First-principles data

formula; space group; system; method; average volume per atom [Å^3/atom]; measured
SnGeSeTe; P21/m; +2% uniaxial strain along [010]; rVV10; 30.0; -
NaZnSeH; R-3m; -; PET-OMat-S+D3(BJ) (machine-learned potential); 17.7; -
HfRh2Ga; Immm; -; GGA-PBEsol; 15.1; -
CaZn2Si; R-3m; -; optB88-vdW; 20.2; -
N; Immm; at 6 GPa; DFT-LDA; 12.1; -
Sc3GaN4; Cmmm; -; PET-OMAD-S (machine-learned potential); 10.7; -
LaNiIn3; I-4m2; -; r²SCAN; 23.8; -
CuPbAsO4; P-1; -1.5% biaxial strain in the (001) plane; PET-OMat-S (machine-learned potential); 16.7; -
Ca2AuPd; P4/mmm; -; r²SCAN; 22.6; -
Cu2HgGeS2Te2; C2; +1% biaxial strain in the (010) plane; GGA-PBEsol; 23.6; -
ZrVSn; I4/mmm; -; GGA-PBEsol; 19.1; -
V; Im-3m; started as bcc; DFT-LDA; 12.5; volume 13.83 Å³/atom (diffraction)
wurtzite InP; -; -0.75% uniaxial strain along [1-100]; PET-MAD-S 1.6 (machine-learned potential); 25.6; unstrained InP (F-43m): volume 25.03 Å³/atom (diffraction)
L10 AuCu; P4/mmm; -2.4% uniaxial strain along [001]; EAM (force field); 14.4; unstrained AuCu (P4/mmm): volume 14.39 Å³/atom (diffraction)
Pb4CaTe5; I4/mmm; -; HSE; 34.3; -
GeSi3C6; Cm; -; HSEsol; 9.5; -